DFT results

r²SCAN run on Sc₆NiTe₂ (scandium nickel telluride) (#189) finished: bulk modulus B_0 = 78 GPa
PBE run on Hf₃GeB₄ (#187) finished: bulk modulus B_0 = 195 GPa
PBE run on Nb₅Sb₄ (niobium antimonide) (#87) finished: bulk modulus B_0 = 97 GPa
r2SCAN+rVV10 run on TlAgCdSe₂ (thallium silver cadmium selenide) (#14) finished: bulk modulus B_0 = 41 GPa
r²SCAN run on SrCa₂SnO (strontium calcium tin oxide) (#123) finished: bulk modulus B_0 = 56 GPa
r²SCAN run on KRh₂Sb₂ (potassium rhodium antimonide) (#139), treated as non-magnetic finished: bulk modulus B_0 = 40 GPa
r2SCAN+rVV10 run on Tl₄HgTe₃ (thallium mercury telluride) (#45) finished: bulk modulus B_0 = 25 GPa
r²SCAN run on WMo₂Rh₆Zn intermetallic (#38) finished: bulk modulus B_0 = 270 GPa
r²SCAN run on UPt₂In₇ intermetallic (#139) finished: bulk modulus B_0 = 88 GPa
PBE run on ScFeC (scandium iron carbide) (#189) finished: bulk modulus B_0 = 206 GPa
r²SCAN run on LuHS (#187) finished: bulk modulus B_0 = 104 GPa
PBEsol run on YThFe₄Ge₄ (yttrium thorium iron germanide) (#123) finished: bulk modulus B_0 = 149 GPa
r2SCAN+rVV10 run on Tl₂Ag₂SnTe₄ (thallium silver tin telluride) (#13) finished: bulk modulus B_0 = 28 GPa
r2SCAN+rVV10 run on AgNbMoO6 (Pnma) finished: bulk modulus B_0 = 53 GPa
PBE run on TmCoIn5 (P4/mmm) finished: bulk modulus B_0 = 68 GPa
r²SCAN run on TiNiBaSeS₂ (#63), treated as non-magnetic finished: bulk modulus B_0 = 69 GPa
r2SCAN+rVV10 run on phosphorus(V) oxide (#4) finished: bulk modulus B_0 = 31 GPa [observed: P2O5 (amorphous): bulk modulus = 24.8 GPa (293 K)]
r²SCAN run on NiSi₃P₄ (#121) finished: bulk modulus B_0 = 116 GPa
PBE run on chromium tetraphosphide (#15) finished: bulk modulus B_0 = 125 GPa [observed: bulk modulus = 132.3 GPa (powder, X-ray diffraction in a diamond anvil cell)]
PBE run on Ca₃Tm₂S₅ (calcium thulium sulfide) (#166) finished: bulk modulus B_0 = 73 GPa
r²SCAN run on Sc₆Hg₂B (scandium mercury boride) (#164) finished: bulk modulus B_0 = 73 GPa
r²SCAN run on ZrP₂S₆ (#84) finished: bulk modulus B_0 = 25 GPa
r²SCAN run on Tc₃Al intermetallic (#225) finished: bulk modulus B_0 = 269 GPa
PBE run on ScBC (#194) finished: bulk modulus B_0 = 223 GPa